With r2SCAN meta-GGA, we obtain for ReMn$_2$Os$_5$ (space group Amm2) a volume of 13.7 Å³ per atom.
Calculations on B2 RbCl with r2SCAN+rVV10 yield a volume of 29.3 Å³ per atom. In the lab, RbCl (Fm-3m) shows a volume of 35.60 Å³/atom (diffraction).
Calculations on Cs2CaF4 (space group I4/mmm) with r2SCAN meta-GGA yield a volume of 21.4 Å³ per atom.
With r2SCAN meta-GGA, we obtain for RaBaMgH$_6$ (space group P3m1) a volume of 14.7 Å³ per atom.
With r2SCAN meta-GGA, we obtain for B1 ThSb a volume of 32.4 Å³ per atom. Experiment gives it a volume of 31.52 Å³/atom (diffraction).
With r2SCAN meta-GGA, we obtain for CaNiPtSi$_2$ (space group I4mm) (NM calculation) a volume of 16.5 Å³ per atom.
Calculations on MoSI (space group F-43m) with HSE06+D3 yield a volume of 21.8 Å³ per atom.
With optB86b-vdW, we obtain for Nb$_2$Se (space group I4/mmm) a volume of 20.3 Å³ per atom. In the lab, Nb2Se (C2/m) shows a volume of 18.51 Å³/atom (diffraction).
With r2SCAN meta-GGA, we obtain for TbZrNi$_2$Bi$_2$ (space group P$\bar{4}$m2) a volume of 21.2 Å³ per atom.
Calculations on Ti$_6$CCl$_{12}$ (space group R$\bar{3}$) with r2SCAN+rVV10 yield a volume of 19.8 Å³ per atom.
With r2SCAN+rVV10, we obtain for Li$_2$SnF$_6$ (space group P$\bar{3}$1m) a volume of 10.4 Å³ per atom.
Calculations on covellite CuS with r2SCAN meta-GGA yield a volume of 16.8 Å³ per atom. Experimentally, it has a volume of 17.01 Å³/atom (diffraction).